First-principles data

Calculations on C5H10N2O7P2 (P-1) (at 4 GPa) with rVV10 (remark: doubtful) yield a mean electron effective mass of 3.90 electron masses.
With r2SCAN, we obtain for B₂SbAs (Cm) (+1% uniaxial strain parallel to [100]) a mean electron effective mass of 0.28 electron masses.
Calculations on Cu₃AsSeS₃ (Aem2) with MACE-MPA-0 (machine-learned potential) yield a shear modulus (Hill average) of 21.49 GPa, a Young's modulus (Hill average) of 57.61 GPa, a highest zone-centre vibration of the computed cell of 289.1 cm⁻¹, an energy relative to the Cm order of -0.091 meV/atom, a Poisson's ratio (Hill average) of 0.340 and a longitudinal speed of sound in a polycrystal of 4.342 km/s.
Calculations on Hf₂TaCoSi₄ (Pmm2) with r2SCAN yield a density of 9.572 g/cm³, a mean distance to the nearest neighbour of 2.454 Å, a lattice constant a of 3.720 Å, a lattice constant b of 6.848 Å, a lattice constant c of 4.829 Å and a mean distance from the Co site to its 6 nearest neighbours of 2.327 Å.
Calculations on Sr₄MgSe₅ (I4/mmm) with HSE06 yield a volume of 29.0 Å³ per atom.
Calculations on BaNiCu₂ (R-3m) with HISS yield a volume of 21.1 Å³ per atom.
With N12, we obtain for Cr5Si (Cmmm) (at 5 GPa) a net magnetic moment of 0.28 μB per atom.
With PBEsol, we obtain for SrCaO₂ (P-3m1) an energy relative to the P-3m1 order with 25% unlike pairs of 0.673 meV/atom.
With mBEEF, we obtain for FeB (P-6m2) (-0.75% uniaxial strain along [1-100]) a density of states within about 0.2 eV of the Fermi level of 0.393 states/eV per atom, a mean Fermi velocity of 3.983 10⁵ m/s, an energy relative to the unstrained cell of 0.588 meV/atom and a uniaxial stress, positive in tension of -3.071 GPa.
With r2SCAN, we obtain for Sr₂IrPtGa₄ (Amm2) (-0.75% equibiaxial strain in (001)) a lattice constant a of 7.328 Å, a lattice constant b of 4.128 Å, a lattice constant c of 11.33 Å, a density of 8.152 g/cm³, a mean distance to the nearest neighbour of 2.686 Å and a shortest distance from Ir to its first shell of neighbours of 2.545 Å.
With HSE06, we obtain for Ir2BiAsS2 (P21) a formation energy of -0.54 eV per atom.
As measured, ZnS (8-layer polytype, P63mc) has a volume of 19.71 Å³/atom (diffraction). Calculations on ZnS (I4/m) with r2SCAN yield a volume of 23.3 Å³ per atom.
Calculations on Ag₃BiSe₄ (I-42m) (+1.2% equibiaxial strain in (001)) with PBEsol yield a density of states within about 0.2 eV of the Fermi level of 0.581 states/eV per atom, an energy relative to the unstrained cell of 0.637 meV/atom and a mean in-plane stress, positive in tension of 0.322 GPa.
Calculations on PtRhNiAl₃ (P4mm) (+1.2% uniaxial strain parallel to [110]) with r²SCAN+rVV10 yield a density of states within about 0.2 eV of the Fermi level of 0.375 states/eV per atom, an energy relative to the unstrained cell of 1.027 meV/atom and a uniaxial stress, positive in tension of 1.901 GPa.
When unstrained Mn2B (I4/mcm) is measured, the volume is 9.29 Å³/atom (diffraction). Calculations on Mn₂B (I4/mcm) (+3% equibiaxial strain in (001)) with MACE-MPA-0 (machine-learned potential) yield a volume of 9.2 Å³ per atom.
With r2SCAN, we obtain for LiBa2PtO6 (P4/mmm) a volume of 13.3 Å³ per atom.